First-principles data

Q: What does PET-OMat-S (machine-learned potential) give for AlSiGeTaO8 (space group I-4m2) (ε_biax = +0.5% in the (001) plane)?
A: The atomic volume is 10.4 Å3/atom.

Task: estimate the PET-OMAD-S (machine-learned potential) result for GaB4As5 (space group Cm).
Answer: lowest zone-center optical phonon frequency (negative if imaginary) 84.40 1/cm

Task: estimate the SevenNet-0+D3(BJ) (machine-learned potential) result for ScIn3O6 (space group P-3m1).
Answer: bulk modulus B 155 GPa

Q: What does SevenNet-l3i5 (machine-learned potential) give for SrCdZnAs2 (space group P3m1) (ε_biax = +2% in the (0001) plane) (remark: without LO-TO splitting)?
A: The ω_max(Γ) is 162 1/cm.

Q: What does GGA-PBEsol give for L12 FePd3 (space group Pm-3m)?
A: The elastic Debye temperature θ_D is 366.8 K.

Task: estimate the GGA-PBEsol result for KTiPCl (space group R3m) (remark: doubtful).
Answer: D(E) averaged from about 0.2 eV below to about 0.2 eV above E_F 0.476 states/eV per atom and DOS spin polarization near E_F 82.92 %

Task: estimate the SevenNet-0 (machine-learned potential) result for B2 TiCu (space group Pm-3m) (started as P4/mmm).
Answer: formation energy -0.09 eV atom⁻¹
In the lab, TiCu (P4/nmm) shows a formation enthalpy of -22.25 kJ/mol (calorimetry).

Q: What does GGA-PBEsol give for HfTaC2 (space group Cm)?
A: The D(E) averaged from about 0.4 eV below to about 0.4 eV above E_F is 0.254 states/eV per atom.

Task: estimate the PET-OMat-S (machine-learned potential) result for sarcopside-type Ni3P2O8 (under uniaxial strain of +1% in the [010] direction).
Answer: atomic volume 11.1 Å3/atom
In the lab, unstrained Ni3P2O8 (P21/c) shows a volume of 10.65 Å³/atom (diffraction).

Q: What does GGA-PBEsol give for Mg2WB6 (space group P6/mmm) (ε_biax = +2% in the (0001) plane)?
A: The lattice constant a is 3.072 angstrom, the unit-cell edge length c is 10.43 angstrom, the crystallographic density D_x is 5.795 g cm⁻³, the avg. NN distance r_NN is 1.997 angstrom, the smallest first-neighbour distance of magnesium is 2.455 angstrom and the longest Mg bond length in the first coordination shell is 2.571 angstrom.

Q: What does rigid-ion Morse (force field) give for BST50 (BaSrTi2O6) (space group P4/mmm) (ε_biax = +1.5% in the (001) plane)?
A: The atomic volume is 12.6 Å3/atom.

Task: estimate the GGA-PBEsol result for Nb3Au (space group Pm-3n) (under uniaxial strain of +3% in the [110] direction).
Answer: D(E) averaged from about 0.2 eV below to about 0.2 eV above E_F 1.401 states/eV per atom, ΔE vs. the undeformed cell 6.487 meV per atom and uniaxial normal stress (compression negative) 4.505 GPa

Q: What does PBE+U give for Eu2FeAl8 (space group P4/mmm)?
A: The formation energy is -0.17 eV atom⁻¹.

Q: What does GGA-PBEsol give for LuAlTiO5 (space group Amm2) (at 6 gigapascals)?
A: The atomic volume is 11.7 Å3/atom.

Task: estimate the r²SCAN result for Li4TiNi3O8 (space group C2/m).
Answer: max. atomic spin moment m_s 1.250 μB

Q: What does CHGNet 0.3.0 (machine-learned potential) give for MnFeNi2 (space group I-4m2) (ε_biax = +1.2% in the (001) plane) (remark: not the ground state)?
A: The ΔE vs. the undeformed cell is 0.789 meV per atom and the mean in-plane stress (negative in compression) is 0.801 GPa.